First-principles data

When unstrained MoP (P-6m2) is measured, the volume is 14.35 Å³/atom (diffraction). PBE gives WC-type molybdenum phosphide (under biaxial strain of -0.75% in the (0001) plane) a volume of 14.4 Å^3/atom.
PET-OMat-S (machine-learned potential) predicts that HgZnSeTe (space group P3m1) has a volume of 30.1 Å^3/atom.
rigid-ion Morse (force field) gives GeMg2O6Ti (space group R3, no. 146) (P = 15 GPa) a volume of 9.5 Å^3/atom.
PBE gives ordered SnS0.5Te0.5 (space group C2/m, no. 12) a volume of 29.5 Å^3/atom.
GFN1-xTB (tight binding) predicts that the gallium scandium oxide Ga3ScO6 (space group Cm, no. 8) has a volume of 10.8 Å^3/atom.
PET-OMat-S+D3(BJ) (machine-learned potential) predicts that Mg2N4SiSn (space group I-4, no. 82) (P = 8 GPa) has a volume of 11.6 Å^3/atom.
PBE predicts that Mn3Ge (space group P63/mmc) has a volume of 12.1 Å^3/atom.
PBEsol gives the barium strontium titanium oxide Ba2SrTi3O9 (space group P4mm, no. 99) (under biaxial strain of +1.2% in the (001) plane) a volume of 12.6 Å^3/atom.
PBEsol gives ThPt2 intermetallic (space group Fd-3m, no. 227) a volume of 19.3 Å^3/atom.
Experimentally, NbRu (P4/mmm) has a volume of 15.88 Å³/atom (diffraction). MACE-MPA-0 (machine-learned potential) gives NbRu (space group P4/mmm) a volume of 16.0 Å^3/atom.
PBE predicts that the barium titanium tin oxide Ba2TiSnO6 (space group P4/mmm, no. 123) (under biaxial strain of -1% in the (110) plane) has a volume of 13.7 Å^3/atom.
MACE-MPA-0+D3(BJ) (machine-learned potential) gives B2NAs (space group P-4m2) (+1% biaxial strain in the (110) plane) (remark: doubtful: it relaxed to a cell whose proportions differ from the given one's by over 8%) a volume of 9.6 Å^3/atom.
CHGNet 0.3.0+D3(BJ) (machine-learned potential) predicts that CdZn5O6 (space group Cm) (-4.5% biaxial strain in the (010) plane) has a volume of 12.4 Å^3/atom.
PET-OMat-S (machine-learned potential) gives Bi2Ge2Te5 (space group Cm, no. 8) a volume of 34.2 Å^3/atom.
PBEsol predicts that HfZr2SnSe8 (space group I-4) has a volume of 23.6 Å^3/atom.
PET-OMat-S (machine-learned potential) gives ordered CuS0.5Se0.5 (space group P3m1, no. 156) (P = 15 GPa) a volume of 16.1 Å^3/atom.
GFN1-xTB (tight binding) gives Al4As2PSb (space group Pmm2, no. 25) (uniaxial [001] strain of +1%) a volume of 22.4 Å^3/atom.
r2SCAN predicts that ordered GaP0.375As0.625 (space group P2, no. 3) has a volume of 21.8 Å^3/atom.
PBE predicts that Cs2Se2Te (space group Cmc21, no. 36) has a volume of 41.2 Å^3/atom.
PBE predicts that scandium niobate (ScNbO4) (space group P-4m2, no. 115) (P = 15 GPa) has a volume of 10.0 Å^3/atom.
MACE-MPA-0 (machine-learned potential) predicts that In2Ga2SbBi3 (space group Pm) has a volume of 29.8 Å^3/atom.
LDA predicts that Ga3InSSe3 (space group P3m1, no. 156) (P = 1.5 GPa) has a volume of 22.9 Å^3/atom.
PET-OMat-S (machine-learned potential) gives the strontium lanthanum niobium oxide Sr2LaNbO6 (space group Pmm2, no. 25) (under biaxial strain of +1.5% in the (001) plane) a volume of 18.3 Å^3/atom.
In the lab, YCl3 (C2/m) at ambient pressure shows a volume of 31.05 Å³/atom (diffraction). MACE-MPA-0 (machine-learned potential) gives yttrium chloride (YCl3) (space group P63/m, no. 176) (P = 1 GPa) a volume of 24.1 Å^3/atom.
EAM (force field) gives CoPt3Ni2Cu6 (space group Pmm2) (+1.2% biaxial strain in the (100) plane) a volume of 11.9 Å^3/atom.
PET-OMAD-S (machine-learned potential) predicts that the potassium copper lanthanum chloride K2CuLaCl6 (space group Fm-3m, no. 225) (P = 4 GPa) has a volume of 25.2 Å^3/atom.
PBEsol predicts that the yttrium cadmium aluminum sulfide Y3CdAlS7 (space group P63, no. 173) (under biaxial strain of +1.5% in the (0001) plane) has a volume of 20.7 Å^3/atom.
Tersoff (force field) gives ordered Ge0.25Si0.75 (space group Cm, no. 8) a volume of 20.6 Å^3/atom.
PBEsol predicts that the gold bismuth telluride AuBiTe2 (space group P3m1, no. 156) has a volume of 35.5 Å^3/atom.
PBE gives HfPtS2Te2 (space group Cm, no. 8) a volume of 25.7 Å^3/atom.
When unstrained Co2Nb (Fd-3m) is measured, the volume is 12.95 Å³/atom (diffraction). PBEsol gives C36 Co2Nb (uniaxial [1-100] strain of +0.8%) a volume of 12.2 Å^3/atom.
PET-OMat-S (machine-learned potential) gives SrPd intermetallic (space group Cmcm, no. 63) a volume of 27.8 Å^3/atom.